Computed values

[HSE06+D3(BJ)] Rh3P3I5Br (space group P31m, trigonal): volume per atom = 23.8 Å³ per atom
[DFT-LDA] Cd2Zn3S3Se2 (space group R3m, rhombohedral): volume per atom = 22.0 Å³ per atom
[HSE12s] FeCoNiPt (space group Pmmm, orthorhombic): volume per atom = 13.5 Å³ per atom
[PET-MAD-S 1.6+D3(BJ) (machine-learned potential)] CsTlCu2Br3Cl (space group P1), -2.4% biaxial strain in the (001) plane: volume per atom = 31.6 Å³ per atom
[TM] ordered CdS0.75Te0.25 (space group Pm, monoclinic): volume per atom = 27.3 Å³ per atom
[Stillinger-Weber (force field)] CdZn2SeS2 (space group Cc, monoclinic): volume per atom = 22.5 Å³ per atom
[optB88-vdW] SrHgAsI (space group R-3m, rhombohedral): volume per atom = 33.8 Å³ per atom
[r²SCAN] delta-AuSn: volume per atom = 23.0 Å³ per atom; vs lab value: volume = 22.35 Å³/atom (diffraction)
[OFR2] Nb3Au2 (space group I4/mmm, tetragonal), -1.5% uniaxial strain parallel to [100]: volume per atom = 17.3 Å³ per atom; vs lab value: unstrained Nb3Au2 (I4/mmm): volume = 17.34 Å³/atom (diffraction)
[r²SCAN] HfW2ZrSi4 (space group Pm): volume per atom = 15.7 Å³ per atom
[r2SCAN+D3(BJ)-ATM] MgGeBi2 (space group I-42d, tetragonal): volume per atom = 33.9 Å³ per atom
[optB88-vdW] SrBi2ZrO6 (space group R-3, rhombohedral): volume per atom = 16.4 Å³ per atom
[MS1] Ti2TaRh (space group P4/mmm): volume per atom = 15.9 Å³ per atom
[HSE] ordered Zn0.2Hg0.8Se (space group I-4, tetragonal): volume per atom = 28.0 Å³ per atom
[GGA-PBEsol] BaZn (space group Pm-3m, cubic): volume per atom = 32.0 Å³ per atom
[WC] YMgGa (space group P63mc, hexagonal), P = 4 GPa: volume per atom = 20.7 Å³ per atom; vs lab value: YMgGa (P-62m) at ambient pressure: volume = 22.47 Å³/atom (293 K, diffraction)
[HISS+SOC] SrLaF5 (space group C2/c, monoclinic): volume per atom = 15.2 Å³ per atom
[MACE-MPA-0+D3(BJ) (machine-learned potential)] Al4SiGe3P4 (space group Cm, monoclinic), (001) plane strained biaxially by -1%: volume per atom = 20.7 Å³ per atom
[r²SCAN] IrPtO4 (space group Cmmm, orthorhombic): volume per atom = 10.8 Å³ per atom
[MS0] CdBe3STe3 (space group R3m, rhombohedral): volume per atom = 23.0 Å³ per atom
[HSE06+D3(BJ)] ZrTiVS6 (space group P3m1): volume per atom = 18.6 Å³ per atom
[HSE] YbNi2Si2 (space group I4/mmm), -0.75% biaxial strain in the (100) plane: volume per atom = 14.9 Å³ per atom
[DFT-LDA] CaPdGeSi2 (space group I4mm, tetragonal): volume per atom = 17.7 Å³ per atom
[rVV10] Bi4SOSe2Cl4 (space group Cm, monoclinic): volume per atom = 27.5 Å³ per atom